First-principles data

| formula | symmetry | functional | calculated energy gap [eV] | measured |
|---|---|---|---|---|
| ordered GaSe<sub>0.5</sub>S<sub>0.5</sub> | P-3m1, no. 164 | hybrid DFT (HSE06) | 2.16 | - |
| Al3BO6 | Pnma | hybrid DFT (HSE06) | 7.57 | - |
| KBICl3 | P21 | r²SCAN+rVV10 | 4.75 | - |
| K1 Te2 Y1 | R-3m, no. 166 | hybrid DFT (HSE06) | 1.98 | - |
| SrBNCl2 | P-3m1 | GW (G₀W₀@r²SCAN) | 6.01 | - |
| cubic perovskite LiBaH<sub>3</sub> | - | hybrid DFT (HSE06) | 3.28 | - |
| Ca2CdBr6 | P-31m | vdW-DF3-opt2 | 3.02 | - |
| O3 Sb1 Tl1 | C2/m, no. 12 | r²SCAN+rVV10 | 2.76 | - |
| Sc2CO | R-3m | HSE06+D3 | 0.32 | - |
| Br2 Ge1 Y2 | R-3m, no. 166 | hybrid DFT (HSE06) | 0.58 | - |
| Ge1 Hf1 Ir1 | Pnma, no. 62 | DFT (r2SCAN) | 0.00 | band gap 0 eV (a metal, no gap) |
| ordered Ba<sub>0.5</sub>Sr<sub>0.5</sub>F<sub>2</sub> | P4/nmm, no. 129 | DD-r²SCANH with spin-orbit coupling | 11.79 | - |